First-principles data

- CuCo2O2S2 (Imma), ε_[001] = +1%, uniaxial: SevenNet-0 (machine-learned potential) (remark: doubtful: it relaxed to a cell whose proportions differ from the given one's by over 8%) volume 11.3 Å³/atom
- MnFe2Pt9 (P4/mmm): DFT (PBE) volume 15.0 Å³/atom
- Cs3RbLi2In2F12 (R3m): PET-MAD-S 1.6 (machine-learned potential) volume 16.6 Å³/atom
- ordered TaSi0.5Ge0.5 (Pmm2), ε_[010] = +1.5%, uniaxial: WC density of states within about 0.2 eV of the Fermi level 0.353 states/eV per atom, mean Fermi velocity 7.150 10⁵ m/s
- gallium phosphide (P6_3mc), cell parameters taken from InP: DFT (PBE) elastic constant C44 31.04 GPa, Poisson's ratio (Hill average) -0.056, longitudinal speed of sound in a polycrystal 4.459 km/s, transverse speed of sound in a polycrystal 3.235 km/s, elastic Debye temperature 349.2 K; vs lab value: unstrained GaP (F-43m): Poisson's ratio 0.31 (single crystal), longitudinal speed of sound 6.32 km/s (298 K), transverse speed of sound 3.75 km/s; unstrained GaP (zincblende, F-43m): Debye temperature 445 K
- HfCrNO (R3m): DFT (PBEsol) volume 10.2 Å³/atom
- V2Cr2O3F9 (C2): DFT (r2SCAN) largest spin moment on one atom 2.850 μB
- AlInGa2O6 (R3): DFT (PBE) volume 10.4 Å³/atom
- Co3PtSi4 (R3), 4 GPa: DFT (PBEsol) density of states within about 0.2 eV of the Fermi level 0.420 states/eV per atom
- Zr2TiPdSi4 (Pm), under biaxial strain of -3.6% in the (001) plane, other dimensions fixed: DFT (PBE) density of states within about 0.2 eV of the Fermi level 0.574 states/eV per atom, energy relative to the unstrained cell 47.00 meV/atom, mean in-plane stress, positive in tension -13.15 GPa
- ordered GaP0.2Sb0.8 (P4/mmm), 4.5 GPa: DFT (r2SCAN) volume 20.2 Å³/atom
- Ti3CN2 (Immm): SCAN density of states within about 0.2 eV of the Fermi level 0.339 states/eV per atom
- AgInSn (Amm2): DFT (PBEsol) mean Fermi velocity 11.09 10⁵ m/s
- Y2Sc2InGa2N7 (Imm2), (010) in-plane biaxial strain of -1%: DFT (r2SCAN) computed band gap 1.50 eV
- fluorite-type CoSi2 (Fm-3m), +0.5% uniaxial strain along [111]: DFT (LDA) (remark: without LO-TO splitting) highest zone-center phonon frequency 353 cm-1
- YZnSn (Imma), cell parameters taken from YZnPb: DFT (PBEsol) density of states within about 0.2 eV of the Fermi level 0.700 states/eV per atom
- cubic aluminum antimonide, ε_[110] = -1.6%, uniaxial: PBE0 computed band gap 2.31 eV; vs lab value: unstrained AlSb (zincblende, F-43m): band gap 1.6 eV (0 K)
- ordered In0.25Ga0.75N (Cm): DFT (LDA) computed smallest direct gap 1.164 eV; vs lab value: In0.25Ga0.75N (alloy, P63mc): band gap 2.55 eV (film, 105 nm, 295 K, optical transmission)
- Pt3Au (Pm-3m): revPBE density of states within about 0.2 eV of the Fermi level 1.115 states/eV per atom
- Ga2NSb (P3m1): DFT (PBEsol) density 6.151 g/cm³, mean distance to the nearest neighbour 2.154 Å, lattice constant a 3.544 Å, lattice constant c 6.830 Å, mean distance from the N site to its 4 nearest neighbours 2.061 Å
- Mg4GeSiO8 (P3m1), ε_[0001] = +0.8%, uniaxial: PET-MAD-S 1.6 (machine-learned potential) energy relative to the unstrained cell 0.662 meV/atom, uniaxial stress, positive in tension 2.479 GPa
- Ga2AlP3 (P3m1), cell parameters taken from Ga2AlAs3: DFT (LDA) lowest optical phonon at the zone centre (negative if imaginary) 78.17 cm⁻¹
- GeBiSbTe4, two-dimensional (2D) nanosheet, +0.75% uniaxial strain along the shortest lattice vector: DFT (PBE) energy relative to the unstrained cell 0.277 meV/atom, uniaxial stress, positive in tension 0.595 N/m
- ordered Al0.25In0.75Bi (P-43m): SevenNet-l3i5 (machine-learned potential) longitudinal speed of sound in a polycrystal 2.630 km/s, transverse speed of sound in a polycrystal 1.167 km/s, elastic Debye temperature 115.8 K
- ordered Sn0.4Ge0.3Si0.3 (Imm2), ε_[001] = +0.75%, uniaxial: DFT (r2SCAN) (remark: doubtful) density of states within about 0.2 eV of the Fermi level 0.050 states/eV per atom
- In2Ga3AlSb6 (P3m1): SevenNet-0 (machine-learned potential) formation energy -0.13 eV/atom
- chromium monocarbide (I4/mmm), cell parameters taken from CrN: TPSS density of states within about 0.4 eV of the Fermi level 0.936 states/eV per atom, largest spin moment on one atom 1.135 μB
- InGaO3 (R3c): DFT (LDA) volume 10.7 Å³/atom; vs lab value: InGaO3 (P63/mmc): volume 11.42 Å³/atom (diffraction)
- Ag5CuSn2 (Pmm2), -0.5% uniaxial strain along [010]: DFT (r2SCAN) lattice constant a 4.737 Å, lattice constant b 5.866 Å, lattice constant c 5.203 Å, density 9.651 g/cm³, mean distance to the nearest neighbour 2.884 Å, shortest distance from Sn to its first shell of neighbours 2.880 Å
- gamma-TiCu, under biaxial strain of +2.25% in the (001) plane, other dimensions fixed: DFT (PBEsol) mean distance to the nearest neighbour 2.611 Å, shortest distance from Ti to its first shell of neighbours 2.645 Å
- cubic PbHfO3 (Pm-3m): HSE06@PBE computed band gap 3.54 eV; vs lab value: PbHfO3 (perovskite, Pbam): band gap 3.4 eV (optical measurement)
- Au5CuSn6 (P-3m1): vdW-DF volume 25.2 Å³/atom